First-principles data

crystal & space group & case & functional & result & experiment \\
\hline
rutile VO$_{2}$ & P4$_{2}$/mnm & (001) face, 5.4 Å thin film & WC & calculated bandgap energy 0.00 eV & bulk VO2 (P21/c): band gap 0.7 eV (300 K) \\
A-type Lu$_{2}$O$_{3}$ & P-3m1 & - & MACE-MPA-0+D3(BJ) (machine-learned potential) & average volume per atom 12.4 Å3/atom & Lu2O3 (I213): volume 13.94 Å³/atom (diffraction) \\